Computed values

B3LYP gives KAg₂SbS₃ (P1̄) (on the r2SCAN structure) a calculated band gap of 3.01 eV.
GGA-PBEsol predicts that Cu2MnAl Heusler alloy (Fm-3m) has an E_form of -0.08 eV atom⁻¹.
optB86b-vdW gives ThOSe (P4/nmm) a volume per atom of 19.0 Å3/atom. As measured, ThOSe (P4/nmm) has a volume of 18.88 Å³/atom (100 K, diffraction).
HSE06 hybrid DFT predicts that tetragonal CsAuBr₃ perovskite (I4/mmm) (on the r2SCAN+rVV10 structure) has a calculated direct band gap of 0.78 eV. In experiments on it, the band gap is 1.6 eV (optical measurement).
G0W0@HSE06 predicts that α-BiTaO₄ (on the r2SCAN structure) has a calculated band gap of 5.02 eV. As measured, BiTaO4 (P-1) has a band gap of 2.77 eV (powder, UV-visible diffuse reflectance).
HSEsol gives B1 RbF a volume per atom of 21.8 Å3/atom. In experiments on it, the volume is 22.43 Å³/atom (diffraction).
B3LYP gives C15 ScAl2 (Fd-3m) an E_form of -0.54 eV atom⁻¹. When it is measured, the formation enthalpy is -141.6 kJ/mol (reaction calorimetry).
rVV10 gives PtAs2 (Pa-3) a volume per atom of 19.3 Å3/atom. As measured, it has a volume of 17.70 Å³/atom (diffraction).
GGA-PBE predicts that orthorhombic YF₃ (Pnma) has an E_form of -4.11 eV atom⁻¹. As measured, it has a formation enthalpy of -1718.4 kJ/mol (298 K).
SCAN predicts that RhSi (P2₁/c) has a volume per atom of 12.9 Å3/atom. Experiment gives it a volume of 13.04 Å³/atom (diffraction).
r²SCANh gives Mo5Ge3 (P63/mcm) (remark: in its own antiferromagnetic order) a net magnetization of 0.00 μB per atom.
revPBE+D3 predicts that hercynite (FeAl₂O₄) (remark: D3 may have made this false) has a site-resolved spin magnetic moment of Fe of 3.15 μ_B.
PBE0 predicts that Th3P4-type La₃S₄ (remark: from a calculation that gave no moduli) has a C11 of 77.7 GPa, a C12 of 79.0 GPa, a C13 of 79.0 GPa, a C33 of 77.7 GPa, a C44 of 21.3 GPa and a C66 of 21.3 GPa.
r²SCANh gives zinc-blende InAs an E_form of -0.42 eV atom⁻¹. In experiments on it, the formation enthalpy is -58.6 kJ/mol (298 K).
RPBE gives YAuGe (P63mc) a volume per atom of 21.8 Å3/atom. When it is measured, the volume is 20.52 Å³/atom (diffraction).
revPBE+D3 gives KVO3 (Pbcm) an electronic dielectric constant of 3.25.
MS2 predicts that CsCl-type CsBr has an effective isotropic shear modulus μ of 8.80 GPa, an isotropic Young's modulus of 22.0 GPa, an isotropic Poisson ratio ν of 0.251, a C11 of 30.0 GPa, a C12 of 7.1 GPa and a C13 of 7.1 GPa. As measured, it has a shear modulus of 8.8 GPa (cubic, polycrystal, 293 K), a Young's modulus of 22 GPa, a Poisson's ratio of 0.26 (cubic, 293 K, polycrystalline average calculated from single-crystal elastic data), a C11 of 30.91 GPa (single crystal, 300 K, adiabatic, ultrasonic) and a C12 of 8.07 GPa (CsCl type, single crystal, 298 K).
rev-vdW-DF2 predicts that geikielite (MgTiO3) (R-3) (remark: without LO-TO splitting) has a maximum zone-center phonon frequency (no LO-TO splitting) of 697 cm-1. In experiments on MgTiO3 (R-3), the highest zone-centre phonon is 714 cm⁻¹ (powder, 293 K, Raman spectroscopy).
optB86b-vdW predicts that Pt2Si (I4/mmm) has a volume per atom of 15.6 Å3/atom. Experiment gives it a volume of 15.49 Å³/atom (diffraction).
HSEsol predicts that BaCoF₄ (Cmc2₁) has a lattice constant a of 4.135 Å, a lattice constant b of 14.525 Å and a c lattice constant of 5.827 Å. Experimentally, it has a = 4.21, b = 14.628, c = 5.852 Å (diffraction, on the paper's own axes).
AM05 predicts that rock-salt TiN (Fm3̄m) has a Γ-point TO mode frequency of 537 cm-1.
SCAN gives B2 CsI a volume per atom of 48.3 Å3/atom. As measured, it has a volume of 47.62 Å³/atom (diffraction).
GGA-PBE gives InBr₃ (C2/m) a lattice constant a of 6.933 Å, a lattice constant b of 12.008 Å, a c lattice constant of 7.583 Å and a β angle of 106.25 degrees. In experiments on it, a = 6.646, b = 11.641, c = 6.633 Å (diffraction, on the paper's own axes).
RPA gives cubic CrN (on the r2SCAN structure) an E_form of -0.63 eV atom⁻¹. Measurements on it find a formation enthalpy of -29.8 kcal/mol (298 K).